1. triclinic C$_{14}$H$_{12}$O$_{8}$S$_{4}$ [P-1], uniaxial [100] strain of +3.6%: r2SCAN+D3(BJ) a 7.105 Å, cell length b 7.666 Å, c-axis lattice parameter 8.345 Å, D$_{calc}$ 1.708 g/cm^3, ⟨d$_{NN}$⟩ 1.249 Å, minimum distance from H to its nearest neighbors 1.086 Å [observed: C14H12O8S4 (P-1): a = 6.867, b = 7.878, c = 8.434 Å (single crystal, 100 K, single-crystal X-ray diffraction, on the paper's own axes)]
2. tetragonal MgCoC$_{4}$N$_{4}$Se$_{4}$ [I-4]: HISS magnetic moment 0.21 μB/atom
3. cubic PuTl$_{3}$ [Pm-3m]: r2SCAN+SOC D(E) averaged from about 0.4 eV below to about 0.4 eV above E$_{F}$ 1.150 states/eV per atom, largest local spin magnetic moment μ$_{spin}$ 5.360 Bohr magnetons, largest magnitude of the atomic orbital moment μ$_{L}$ 2.027 Bohr magnetons
4. rhombohedral Ca$_{3}$SO$_{6}$ [R-3]: DFT (PBEsol) Voigt–Reuss–Hill shear modulus 53.95 GPa, Young's modulus (Voigt–Reuss–Hill average) 143.1 GPa, elastic tensor component C$_{11}$ 233.4 GPa, elastic tensor component C$_{12}$ 92.72 GPa, elastic tensor component C$_{13}$ 85.01 GPa
5. monoclinic Ga$_{2}$Al$_{4}$Sb$_{3}$As$_{3}$ [Cm]: DFT (r2SCAN) D$_{calc}$ 4.442 g/cm^3, ⟨d$_{NN}$⟩ 2.526 Å, a 21.80 Å, cell length b 4.195 Å, c-axis lattice parameter 7.260 Å, conventional unit cell angle β 109.4 degrees
6. monoclinic Ba$_{2}$InSnAs [P2$_{1}$/m]: DFT (PBEsol) average volume per atom 33.8 Å3/atom
7. trigonal Ta$_{2}$MoSiC$_{4}$ [P3m1]: AM05 theoretical band-gap energy 0.00 eV
8. tetragonal SrVFeP$_{2}$ [I-4m2]: hybrid DFT (HSE06) (remark: doubtful) D(E) averaged from about 0.2 eV below to about 0.2 eV above E$_{F}$ 0.091 states/eV per atom, electron spin polarization in an energy window around E$_{F}$ -90.95 %, largest local spin magnetic moment μ$_{spin}$ 3.023 Bohr magnetons
9. cubic MgLa$_{3}$Mn [Pm-3m]: WC heat of formation 0.13 eV per atom
10. orthorhombic CuAuSn$_{8}$ [C222], ε$_{biax}$ = +1.6% in the (010) plane, all other strains zero: DFT (PBEsol) (remark: doubtful) D(E) averaged from about 0.2 eV below to about 0.2 eV above E$_{F}$ 0.469 states/eV per atom
11. rhombohedral AgSn$_{2}$Sb [R-3m]: DFT (LDA) (remark: doubtful: it includes the strain energy of another functional's geometry) heat of formation 0.07 eV per atom
12. trigonal CoNiAl [P3m1]: DFT (PBEsol) D(E) averaged from about 0.2 eV below to about 0.2 eV above E$_{F}$ 1.014 states/eV per atom, electron spin polarization in an energy window around E$_{F}$ -48.01 %, Voigt–Reuss–Hill shear modulus 75.65 GPa, Young's modulus (Voigt–Reuss–Hill average) 196.4 GPa, elastic tensor component C$_{11}$ 263.4 GPa, elastic tensor component C$_{12}$ 119.1 GPa
13. hexagonal UPt$_{4}$B [P6/mmm], +0.5% (11-20) biaxial strain: PET-OMat-S (machine-learned potential) ΔE vs. the undeformed cell 0.778 meV per atom, direction-averaged in-plane stress σ$_{ip}$ (positive for tension) 1.516 GPa
14. trigonal In$_{5}$Ga$_{3}$Te$_{4}$Se$_{4}$ [P3m1], at 2 GPa: HSE06+D3 a 4.009 Å, c-axis lattice parameter 33.13 Å, D$_{calc}$ 5.796 g/cm^3, ⟨d$_{NN}$⟩ 2.630 Å, minimum distance from In to its nearest neighbors 2.594 Å, distance from In to its farthest first-shell neighbor 2.767 Å
15. hexagonal Hf$_{3}$PdCoCuAl$_{3}$ [P-6]: PET-OMat-S (machine-learned potential) heat of formation -0.58 eV per atom
16. orthorhombic MnGe$_{4}$ [Fmmm]: DFT (r2SCAN) magnetic moment 0.00 μB/atom
17. Al3PO7 [R3m]: DFT (r2SCAN) K$_{0}$ 190 GPa
18. tetragonal CaFeSn [P4/nmm]: DFT (r2SCAN) magnetic moment 0.98 μB/atom
19. tetragonal HfIr [P4/mmm], with the lattice vectors of NbIr: DFT (PBEsol) θ$_{D}$ from the mean sound velocity 246.2 K
20. tetragonal NbAu [P4/mmm]: PET-OMat-S (machine-learned potential) minimum optical phonon frequency ω$_{min}$ at the Γ point (imaginary modes negative) 119.6 cm⁻¹
21. Li2CAs2 [I4/mmm]: DFT (PBEsol) (remark: doubtful) m$_{h}$* (harmonic average over directions) 0.194 mₑ
22. orthorhombic MgHg$_{2}$Zn$_{2}$Te$_{5}$ [C222$_{1}$]: DFT (PBEsol) (remark: doubtful: it relaxed to a cell whose proportions differ from the given one's by over 8%) average volume per atom 31.6 Å3/atom
23. cubic Ru$_{3}$Cd$_{7}$ [Im-3m]: MVS D(E) averaged from about 0.4 eV below to about 0.4 eV above E$_{F}$ 0.639 states/eV per atom
24. orthorhombic NiAgCu$_{6}$ [Pmm2], ε$_{biax}$ = +2% in the (010) plane, all other strains zero: r2SCAN+SOC D(E) averaged from about 0.2 eV below to about 0.2 eV above E$_{F}$ 0.387 states/eV per atom
25. Rb2PbHfSe4 [P1]: DFT (PBEsol) theoretical band-gap energy 0.82 eV
26. orthorhombic Ag$_{2}$PdO$_{2}$ [Immm], -1% (010) biaxial strain: DFT (r2SCAN) minimum optical phonon frequency ω$_{min}$ at the Γ point (imaginary modes negative) 34.02 cm⁻¹
27. trigonal AgSc$_{2}$AlO$_{5}$ [P3m1]: rev-vdW-DF2 heat of formation -2.74 eV per atom
28. orthorhombic La$_{2}$Cu$_{2}$O$_{5}$ [Pbam], +1.2% (001) biaxial strain: BEEF-vdW D(E) averaged from about 0.4 eV below to about 0.4 eV above E$_{F}$ 0.250 states/eV per atom
29. orthorhombic ordered ZnS$_{0.2}$Te$_{0.8}$ [Imm2]: PET-OMat-S+D3(BJ) (machine-learned potential) heat of formation -0.46 eV per atom
30. orthorhombic Mo$_{3}$Ru$_{3}$Co$_{2}$ [Pmm2]: optPBE-vdW theoretical band-gap energy 0.00 eV
31. tetragonal HfTe [P4/nmm], +3.6% (001) biaxial strain: optPBE-vdW D(E) averaged from about 0.2 eV below to about 0.2 eV above E$_{F}$ 0.655 states/eV per atom, average v$_{F}$ 2.906 10⁵ m/s, ΔE vs. the undeformed cell 37.65 meV per atom, direction-averaged in-plane stress σ$_{ip}$ (positive for tension) 6.219 GPa
32. cubic Zr$_{6}$CuZn [Pm-3]: PET-OMat-S (machine-learned potential) Voigt–Reuss–Hill shear modulus 42.81 GPa, Young's modulus (Voigt–Reuss–Hill average) 111.5 GPa, elastic tensor component C$_{11}$ 192.0 GPa, elastic tensor component C$_{12}$ 44.53 GPa, elastic tensor component C$_{44}$ 29.26 GPa, Poisson's ratio (Hill) 0.302